formula	symmetry	case	theory	remark	result	experiment
Fe5Al4Si	P4/mmm	(110) surface, 4.0 Å film	HSE06	-	DOS spin polarization near E_F 41.53 %; largest local magnetic moment (spin contribution) 3.026 μB	-
tin oxide (SnO2)	Fd-3m, no. 227	(001) face, 6.7 Å thick	LDA	-	IP 6.48 eV	SnO2 (rutile, P42/mnm): ionisation energy = 8.5 eV
intermetallic SrPtAuAl5	Imm2, no. 44	(100) face, 8.2 Å thick	vdW-DF2	doubtful	electronic density of states near the Fermi level (within about 0.2 eV) 0.502 states/eV per atom	-
scandium zinc nitride (Sc3ZnN)	R-3c, no. 167	(10-10) face, 3.5 Å thick	optB88-vdW	-	E_vac − E_F 2.07 eV	-